compound & space group & system & method & remark & result & experimental value \\
\hline
RuEuAs & P4/nmm & - & r2SCAN+D3(BJ) & - & net magnetic moment μ 2.51 μB per atom & - \\
pyrite-type plumbic oxide & - & - & vdW-DF3-opt1 & - & cell volume per atom 12.9 Å3/atom & PbO2 (P42/mnm): volume 13.87 Å³/atom (diffraction) \\
Zn4S2SeTe & P4/mmm & - & PBEsol & - & reflectivity at 589 nm 34.29 %; index of refraction n for 589 nm light 3.771; imaginary refractive index (589 nm) 0.440; index of refraction n for 193 nm light 1.170; imaginary refractive index (193 nm) 2.131 & - \\
GaAlAu2O4 & R-3m & - & HSE12s & - & Debye temperature from elastic wave velocities 400.0 K & - \\
Ti6ZnGa & Pm-3 & +4.5% biaxial strain in the (001) plane & r²SCAN & - & cell volume per atom 17.1 Å3/atom & - \\
Pt8Nb & I4/mmm & - & r²SCAN & - & crystallographic density D_x 19.73 g/cc; average nearest-neighbor distance 2.752 Å; unit-cell parameter a 8.407 Å; lattice parameter c 3.938 Å; ⟨d_NN⟩ (Pt site, 8-fold coordination) 2.778 Å & - \\
Be3Mg2S4Se & Imm2 & - & PET-OMAD-S (machine-learned potential) & - & lowest optical-branch frequency at the BZ center (negative for an imaginary mode) 61.29 1/cm & - \\
Al2GaB2Sb5 & R3m & at 4 GPa & MACE-MPA-0 (machine-learned potential) & - & cell volume per atom 23.6 Å3/atom & - \\
silicon(IV) fluoride & C2/c & +2% biaxial strain in the (001) plane & HSE06+BSE & - & binding energy E_b of the lowest-energy direct exciton 3.357 eV; E_X (lowest bright state) 7.996 eV; refractive index at 589 nm including excitonic effects 1.351 & - \\
half-Heusler YNiBi & F-43m & +2% biaxial strain in the (001) plane, other dimensions held & PBEsol & doubtful: the gap is so narrow that the bands may be crossed or inverted & calculated lowest direct bandgap 0.372 eV & - \\
Y2V2O7 & Fd-3m & at 3 GPa & PBEsol & - & spin polarization near the Fermi level 97.60 %; largest single-site spin moment (m_max) 1.001 Bohr magnetons & - \\
GaIn7Se5S3 & P3m1 & at 3 GPa & PBEsol+D3(BJ) & - & cell volume per atom 24.7 Å3/atom & - \\
In2Co & Fm-3m & - & r²SCAN & doubtful: a missing or small moment may come from starting with too little spin, or none & cell volume per atom 19.3 Å3/atom & In2Co (Fddd): volume 18.46 Å³/atom (diffraction) \\
UYO4 & I41/amd & - & SevenNet-0 (machine-learned potential) & - & lowest optical-branch frequency at the BZ center (negative for an imaginary mode) 109.9 1/cm & - \\
GaMn6ZrGe5 & P-6m2 & - & r²SCAN & - & net magnetic moment μ 0.96 μB per atom & - \\
ordered Ga0.4Al0.6P & Cm & +1.5% uniaxial strain along [100], other dimensions held & rSCAN & - & calculated lowest direct bandgap 2.347 eV & - \\